Simulation summary

Formula	Space group	System	Method	Remark	Result	expt.
Sr$_2$Ta$_5$O$_9$ (strontium tantalum oxide)	P4/mmm, no. 123	$\mathrm{He_{i}}$	r2SCAN	in a cell of 32 atoms	binding energy for single-He insertion -1.36 eV; volume change on inserting one He atom 3.1 Å3	-
NbMoO$_4$ (niobium molybdenum oxide)	P2/c, no. 13	(10$\bar{1}$) facet	r2SCAN	-	surface energy γ 1.42 J/m2	-
Nb4O5	P42/nmc	neutral O vacancy, O-rich	r2SCAN	-	energy of formation 4.52 eV	-
NiAu$_{30}$ZnTl$_{16}$As$_4$P$_{28}$	Pm, no. 6	-	r2SCAN	-	net magnetization 0.00 μ_B/atom	-
Rh2O3(II)-type Al$_2$O$_3$	-	ion: Cu, by: interstitial, directions: 1	r2SCAN (on a learned potential's structures, which DFT didn't relax again where its forces were small, with any size correction from that potential's own relaxations)	-	E$_m$ (Cu_i, lowest-barrier path) 0.45 eV	-
Ta3Co2Ga2	I4/mmm	-	r2SCAN	the magnetic order is undecided	net magnetization 0.00 μ_B/atom	-
pre-perovskite PbTiO$_3$	-	-	r2SCAN+U	-	V/N 14.8 Å3/atom	volume = 14.65 Å³/atom (293 K, diffraction)
SmI$_3$ (samarium iodide)	Cmcm, no. 63	-	r2SCAN+rVV10	-	V/N 37.1 Å3/atom	-
chalcopyrite BeSiP$_2$	-	$\mathrm{H_{i}}$	r2SCAN+rVV10	-	volume change on inserting one H atom 4.8 Å3; H-induced change in net cell magnetic moment (one atom added) 0.00 μB	-
Sr$_4$PdSe$_3$ (strontium palladium selenide)	Cmcm, no. 63	-	r2SCAN+rVV10	-	V/N 29.7 Å3/atom	-
Zn$_2$Ti$_3$O$_8$ (zinc titanium oxide)	Pc, no. 7	-	r2SCAN	-	bulk elastic modulus 179 GPa	-
NiTe$_3$ (nickel telluride)	C2/m, no. 12	(100) facet, non-spin-polarized	r2SCAN+rVV10	-	surface energy γ 0.30 J/m2	-
Zn$_2$InTi$_2$TaO$_{10}$	Pbcm, no. 57	-	r2SCANh	-	net magnetization 0.00 μ_B/atom	-
LaMoN3	C2/c	-	r2SCAN	-	V/N 16.3 Å3/atom	-
Sr$_2$MgO$_2$Br$_2$	I4/mmm, no. 139	-	r2SCAN+rVV10	-	V/N 19.5 Å3/atom	-
Be4BCl3F8	Amm2	(111) surface	r2SCAN	-	surface energy γ 0.42 J/m2	-
LaYMgO4	Pnma	-	r2SCAN	-	crystallographic density D$_x$ 5.74 g/cm^3; energy above the lowest-energy combination of other phases 158 meV per atom; cohesive energy 6.41 eV atom⁻¹	-
InNb$_3$O$_6$ (indium niobium oxide)	P$\bar{6}$2m, no. 189	-	r2SCAN+rVV10	-	V/N 15.4 Å3/atom	-
Sr$_2$ZnO$_2$Cl$_2$(001)	I4/mmm, no. 139	-	HSE06, with the vacuum from r2SCAN	-	HSE06 ionisation potential (IP) for the lowest-energy facet 5.28 eV; EA (HSE06) 1.92 eV	-
TiAg$_6$Al$_2$ intermetallic	I4/mmm, no. 139	(001) facet	r2SCAN	-	surface energy γ 0.94 J/m2	-
Bi8Ga14ZrRuO36	P2	-	r2SCANh	-	V/N 13.2 Å3/atom	-
LiRh2Al	Fm-3m	(100) surface	r2SCAN	-	surface energy γ 2.05 J/m2	-
Gd$_8$Ti$_7$O$_{24}$ (gadolinium titanium oxide)	P$\bar{1}$, no. 2	-	r2SCAN	-	E$_{form}$ -3.53 eV atom⁻¹	-
Ba$_2$Nb$_4$O$_7$ (barium niobium oxide)	I4/mmm, no. 139	-	PBEsol	-	E$_{form}$ -2.56 eV atom⁻¹	-